Formula	Space group	Method	Volume per atom [A^3/atom]	experiment
PSi	P4_2/m	DFT-r2SCAN	24.4	PSi (Cmc21): volume = 20.64 Å³/atom (293 K, diffraction)
antiperovskite Mn4N	Pm-3m	DFT-r2SCAN	12.5	volume = 11.57 Å³/atom (diffraction)
calcite-type AlBO3	R-3c	DFT-r2SCAN	7.9	volume = 7.91 Å³/atom (diffraction)
CoMn5O4	P4mm	DFT-r2SCAN	11.2	-
LiN2W	P6_3/mmc	rev-vdW-DF2	9.6	-
TaV3O4(PO4)4	P4	r2SCAN+U	11.3	-
B2O4V	C2/c	r2SCAN+U	8.0	-
AlCuS2	I-42d	DFT-HSE06	19.5	-
Au3P6Si3Sn2	I-43m	DFT-r2SCAN	19.7	-
B6N	R-3m	DFT-r2SCAN	7.4	-
Bi2S5	Ama2	r2SCAN+rVV10	27.0	-
GaRhV6	Pm-3	DFT-r2SCAN	13.4	-
AgBiCa2Te4	Cmmm	r2SCAN+rVV10	30.7	-
In2MoS2	R-3m	vdW-DF-cx	20.8	-
CMgSc3	Pm-3m	DFT (LDA)	18.5	-
As2In2Sr	P6_3/mmc	HSE06+D3	27.0	-
HfMoS2Te2	P-3m1	rev-vdW-DF2	23.8	-
ordered ZnSe0.2S0.8	I-4m2	DFT-r2SCAN	20.2	-
TcPt2	P-3m1	optB86b-vdW	14.9	-
Li3Rh	Fm-3m	DFT-r2SCAN	13.3	-
KInBiSb2P	Pnma	DFT-r2SCAN	32.9	-
CsTlCu2O2	P-4	r2SCAN+U	22.4	-
RhNbO4	I41md	DFT-r2SCAN	11.2	-
Cu2GeZn	Fm-3m	DFT-r2SCAN	13.4	-
Nb5Si3	I4/mcm	DFT-r2SCAN	16.1	volume = 15.91 Å³/atom (diffraction)
Co5Li3Mn4Sb4	P-43m	DFT-r2SCAN	13.7	-
Cu3Y2Zn14	R-3m	DFT-r2SCAN	15.0	-
B4N4Zn	P-6m2	r2SCAN+rVV10	9.8	-
Be2FePt3	P4/mmm	DFT-r2SCAN	12.2	-
CdCeN2	P3m1	DFT-HSE06	15.8	-
F5LuZn	C2/c	DFT-r2SCAN	14.1	-
Al4S8Si	I-4m2	DFT-r2SCAN	23.3	-